crystal, symmetry, case, functional, result, experimental value
BaPt₄Cd, F-43m, -2% biaxial strain in the (001) plane, r2SCAN-L, density of electronic states g(E) within roughly 0.2 eV on either side of the Fermi level 0.725 states/eV per atom; strain energy 9.584 meV/atom; average in-plane stress (σ_xx + σ_yy)/2 (tensile > 0) -3.719 GPa, -
VIn₃O₄Cl₄, Fmm2, -, r2SCAN+D3(BJ), formation energy -1.8 eV atom⁻¹, -
niobium diphosphide, C2/m, -0.5% biaxial strain in the (001) plane, AM05, average volume per atom 15 Å³/atom, -
ZnHgO₂, C2/c, -, SevenNet-0 (machine-learned potential), formation energy -0.8 eV atom⁻¹, -
B19 WIr, Pmma, +0.8% biaxial strain in the (001) plane, DFT-r2SCAN, average volume per atom 15 Å³/atom, unstrained WIr (Pmma): volume 14.78 Å³/atom (diffraction)
Li₆OTe₂, P-3m1, -, DFT-r2SCAN, formation energy -1.4 eV atom⁻¹, -
NbGaCl₆, R-3, -, DFT-PBEsol, average volume per atom 26 Å³/atom, -
BaSrPtCl, P21/m, -, DFT-r2SCAN, lowest optical phonon frequency at Γ (imaginary shown as negative) 42.30 cm-1, -